DFT results

Crystal; Symmetry; Method; Remark; Result; measured
layered antiperovskite Li7O2Br3; -; r2SCAN+rVV10; -; volume 13.7 Å³ per atom; volume 14.66 Å³/atom (diffraction)
CsGaSn5; #119; PBE; -; "density 5.03 g/cm³; energy above competing phases 53 meV/atom; cohesive energy 2.85 eV/atom; states at Fermi level 0.27 per eV per atom"; -
Be4N2S; #227; r2SCAN; -; "depth of absorption at 30.4 nm by TDDFT 41.9 nm; depth of absorption at 58.4 nm by TDDFT 8.1 nm; reflectance at 30.4 nm by TDDFT 0.91 %; reflectance at 58.4 nm by TDDFT 31.4 %"; -
PtGaGe; #129; r2SCAN; -; net magnetic moment 0.00 μB per atom; -
calcium peroxide; #15; r2SCAN; -; volume 12.7 Å³ per atom; -
zinc-blende aluminum arsenide; #216; r2SCAN; -; volume 22.9 Å³ per atom; volume 22.67 Å³/atom (diffraction)
LaAu2Si2; #139; r2SCAN+rVV10; -; formation energy -0.70 eV per atom; -
ScMoSi; #129; PBEsol; -; formation energy -0.61 eV per atom; -
LuCuTeSe; #11; r2SCAN; -; net magnetic moment 0.00 μB per atom; -
SrTl3; #221; PBEsol; -; net magnetic moment 0.00 μB per atom; -
Tb6MgO6Cl8; P-3m1; HSE06; 4f levels left out; calculated band gap 5.71 eV; -
HgScGaI6; P312; HSE06; -; calculated least direct gap 1.61 eV; -
Ba4Mo5O15; #83; r2SCAN; -; formation energy -2.57 eV per atom; -
γ-magnesium silver antimonide; -; r2SCAN; -; formation energy -0.27 eV per atom; -
lithium calcium silicate; #121; r2SCAN; -; "shear modulus 60.2 GPa; Young's modulus 151 GPa"; -
CsTlI3; #148; HSE06; -; calculated least direct gap 0.97 eV; -